Calculations on Hf4AuAgAl6 [C2/m, monoclinic] (+2% biaxial strain in the (001) plane, other dimensions held) with GGA-PBEsol yield a mean in-plane stress, positive in tension of 5.991 GPa.
With GGA-PBEsol, we obtain for TaW4Ru3 [Cmmm, orthorhombic] (on the lattice of TaW4Mo3) a density of states within about 0.2 eV of the Fermi level of 1.209 states/eV per atom.
With GGA-PBEsol, we obtain for InGaO3 [Cm] (-1% uniaxial strain along [010]) a volume of 11.9 Å³/atom. When unstrained InGaO3 (P63/mmc) is measured, the volume is 11.42 Å³/atom (diffraction).
With r²SCAN, we obtain for ordered Si0.5Ge2.5N4 [Pm, monoclinic] (-0.75% biaxial strain in the (001) plane) a mean electron mass of 0.30 m_e.
With PET-OMAD-S (machine-learned potential), we obtain for VWN2 [Imm2, orthorhombic] a volume of 9.3 Å³/atom.
With r²SCAN, we obtain for monoclinic NiP2 [C2/c] a lattice constant a of 6.461 Å, a lattice constant b of 5.568 Å, a lattice constant c of 5.591 Å, a density of 4.562 g/cm³, a mean distance to the nearest neighbour of 2.193 Å and a β of the conventional cell of 119.2 °. Measurements on NiP2 (C2/c) find a = 6.374, b = 5.616, c = 5.629 Å (single crystal, 100 K, single-crystal X-ray diffraction, on the paper's own axes) and a density of 4.576 g/cm³ (x-ray).
With GGA-PBE, we obtain for Mg2HgZnO4 [I4mm] a density of states within about 0.4 eV of the Fermi level of 0.066 states/eV per atom and an energy relative to the P4mm order with 29% unlike pairs of -2.516 meV/atom.
With GGA-PBE, we obtain for zinc-blende ZnSe [F-43m, cubic] (+1% biaxial strain in the (001) plane, other dimensions held) (remark: doubtful) a mean in-plane stress, positive in tension of 1.214 GPa.
Calculations on ZnCd3Se4 [P-43m] with GGA-PBE yield a mean electron mass of 0.06 m_e.
With PW91, we obtain for ZrNbSiGe [Pmmm] (remark: doubtful: it includes the strain energy of another functional's geometry) an energy of formation of -0.37 eV/atom.
Calculations on ordered GaSe0.25S0.75 [P3m1, trigonal] (-2.4% biaxial strain in the (0001) plane, other dimensions held) with DFT-LDA yield an energy relative to the unstrained cell of 12.98 meV/atom and a mean in-plane stress, positive in tension of -3.966 GPa.
Calculations on YSc2In2N5 [Cm, monoclinic] (-1% biaxial strain in the (001) plane) with r2SCAN+rVV10 yield a hole mass (harmonic mean over directions) of 0.507 m_e.
With r²SCAN, we obtain for AlB2N2Sb [Cm, monoclinic] a calculated smallest direct gap of 1.460 eV.
With MS2, we obtain for ordered MoS0.5Se1.5 [P-6m2, hexagonal] (remark: doubtful: it includes the strain energy of another functional's geometry) an energy of formation of -0.73 eV/atom.
With GGA-PBE, we obtain for La2Si2O7 [Fd-3m, cubic] a bulk modulus of 191 GPa.
Calculations on simple cubic Sn with PW91 yield a volume of 29.9 Å³/atom. When Sn (I41/amd) is measured, the volume is 27.05 Å³/atom (diffraction).
Calculations on Ga2AlP3 [C222, orthorhombic] (-1.5% biaxial strain in the (010) plane) with GGA-PBE yield a hole mass (harmonic mean over directions) of 0.264 m_e, an energy relative to the unstrained cell of 4.220 meV/atom and a mean in-plane stress, positive in tension of -2.099 GPa.
With MACE-MPA-0 (machine-learned potential), we obtain for MnFe4Ni11 [Cm] a volume of 11.3 Å³/atom.
Calculations on Si8C7Ge [Pm, monoclinic] (+1.5% uniaxial strain along [010]) with GGA-PBEsol yield a volume of 11.5 Å³/atom.
With GGA-PBE, we obtain for Ba2LiOsO6 [Fm-3m] a lattice constant a of 8.200 Å, a density of 6.841 g/cm³, a mean distance to the nearest neighbour of 2.139 Å, a shortest distance from O to its first shell of neighbours of 1.914 Å and a longest distance from O to its first shell of neighbours of 1.914 Å. As measured, it has a = 8.105 Å (double perovskite).
Calculations on ordered Ta0.5Nb0.5Co2 [R-3m, rhombohedral] (spins alternating (11-20) planes) with GGA-PBEsol yield a density of states within about 0.4 eV of the Fermi level of 1.469 states/eV per atom, a spin polarisation near the Fermi level of -6.27 %, a largest spin moment on one atom of 0.266 μB and an energy relative to the ferromagnetic start of -0.02 meV per Co atom.
Calculations on ordered Hf0.25Ti0.75Si [Pmn2_1, orthorhombic] (Pmn21 order with 20% unlike pairs) with MACE-MPA-0 (machine-learned potential) yield an energy of formation of -0.78 eV/atom.
Calculations on HfZrSi2O8 [I-4m2] (at 10 GPa) with WC yield a calculated smallest direct gap of 5.299 eV.
With GGA-PBE, we obtain for anatase TiO2 [I4_1/amd, tetragonal] an energy of formation of -3.07 eV/atom. In the lab, it shows a formation enthalpy of -941.4 kJ/mol, or -3.252 eV/atom (anatase, 298 K).